Simulation summary

At the optB86b-vdW level, B$_{3}$As$_{2}$Bi (P3m1) shows a volume of 16.1 A^3/atom.
As measured, AuLu (Pm-3m) has a volume of 21.35 Å³/atom (diffraction). At the MS2 level, CsCl-type AuLu shows a volume of 21.0 A^3/atom.
According to GFN1-xTB (tight binding), AlIn$_{3}$N$_{4}$ (P$\bar{4}$3m) has a volume of 16.0 A^3/atom.
At the PET-OMat-S (machine-learned potential) level, Zr$_{4}$CN$_{3}$ (Pm$\bar{3}$m) shows a volume of 12.4 A^3/atom.
In the lab, ZnTe (F-43m) shows a volume of 28.22 Å³/atom (diffraction). At the PBEsol level, ZnTe shows a volume of 27.9 A^3/atom.
According to MACE-MPA-0 (machine-learned potential), GeC (R$\bar{3}$m) (+1.2% biaxial strain in the (0001) plane) has a volume of 13.1 A^3/atom.
Experiment gives unstrained Mg3Sb2 (P-3m1) a volume of 26.18 Å³/atom (diffraction). According to PET-MAD-S 1.6+D3(BJ) (machine-learned potential), trigonal Mg$_{3}$Sb$_{2}$ (-0.5% uniaxial strain along [11-20]) has a volume of 25.5 A^3/atom.
Experimentally, unstrained ReO3 (Pm-3m) has a volume of 13.02 Å³/atom (diffraction). At the SevenNet-0 (machine-learned potential) level, cubic ReO$_{3}$ (-2% biaxial strain in the (111) plane) shows a volume of 13.4 A^3/atom.
According to LDA, AlBN$_{2}$ (R3m) has a volume of 8.0 A^3/atom.
According to WC, MgZn$_{2}$O$_{3}$ (I$\bar{4}$m2) has a volume of 11.9 A^3/atom.
Measurements on unstrained CoSi2 (Fm-3m) find a volume of 12.87 Å³/atom (diffraction). According to GFN1-xTB (tight binding), CaF2-type CoSi$_{2}$ (+2% uniaxial strain along [110]) has a volume of 13.8 A^3/atom.
At the WC level, AgCuSb$_{2}$ (P$\bar{3}$m1) shows a volume of 21.0 A^3/atom.
According to PET-OMat-S (machine-learned potential), SrAlSiH (P3m1) (-2.25% biaxial strain in the (0001) plane) has a volume of 18.6 A^3/atom.
At the rigid-ion Morse (force field) level, TiSiO4 (I-4m2) (-1.2% uniaxial strain along [110]) shows a volume of 10.1 A^3/atom.
According to SevenNet-l3i5 (machine-learned potential), CoPtNiAl$_{3}$ (P4mm) has a volume of 12.9 A^3/atom.
At the LDA level, half-Heusler LuPtSb (F-43m) shows a volume of 21.7 A^3/atom.
In the lab, unstrained YGa2 (P6/mmm) shows a volume of 21.05 Å³/atom (diffraction). According to PET-OMAD-S (machine-learned potential), YGa$_{2}$ (P6/mmm) (+2.4% biaxial strain in the (0001) plane) has a volume of 20.5 A^3/atom.
As measured, unstrained Rb2Se (Fm-3m) has a volume of 42.97 Å³/atom (diffraction). At the r²SCAN level, antifluorite Rb$_{2}$Se (Fm$\bar{3}$m) (-0.75% biaxial strain in the (001) plane) shows a volume of 43.1 A^3/atom.
According to SevenNet-l3i5 (machine-learned potential), TaVN$_{2}$ (P$\bar{6}$m2) has a volume of 10.0 A^3/atom.
At the PET-OMat-S (machine-learned potential) level, Al$_{3}$NP$_{2}$ (P3m1) (-0.8% biaxial strain in the (11-20) plane) shows a volume of 17.0 A^3/atom.
At the PBEsol level, Mo2RuCu (P4mm) shows a volume of 14.0 A^3/atom.
Experiment gives Mo (Im-3m) at ambient pressure a volume of 15.58 Å³/atom (diffraction). At the r²SCAN level, Mo (Im-3m) (at 5 GPa) shows a volume of 15.4 A^3/atom.
Experimentally, HfB2 (P6/mmm) has a volume of 9.90 Å³/atom (diffraction). According to PBEsol, hexagonal HfB$_{2}$ has a volume of 9.8 A^3/atom.
At the PBEsol level, PbSnSeTe (R3m) shows a volume of 29.7 A^3/atom.
At the Stillinger-Weber (force field) level, CdHgS$_{2}$ (P3m1) shows a volume of 25.0 A^3/atom.
At the PBEsol level, Zr$_{2}$NbCN$_{2}$ (I4mm) shows a volume of 11.6 A^3/atom.
At the r²SCAN level, CsCdH3 (Pm-3m) shows a volume of 15.9 A^3/atom.
At the Stillinger-Weber (force field) level, Cd$_{2}$SeTe (P$\bar{4}$m2) shows a volume of 30.7 A^3/atom.
According to PBE, wurtzite SiGe (P6$_{3}$mc) has a volume of 22.1 A^3/atom.
Measurements on AlH3 (Pnnm) at ambient pressure find a volume of 9.52 Å³/atom (293 K, diffraction). At the PET-OMAD-S (machine-learned potential) level, AlH3 (R-3c) (at 15 GPa) shows a volume of 6.3 A^3/atom.
At the PET-OMAD-S (machine-learned potential) level, ZrCO$_{4}$ (I4$_{1}$/amd) shows a volume of 9.3 A^3/atom.
According to PBE, RbKMg$_{2}$F$_{6}$ (Fm$\bar{3}$m) has a volume of 13.7 A^3/atom.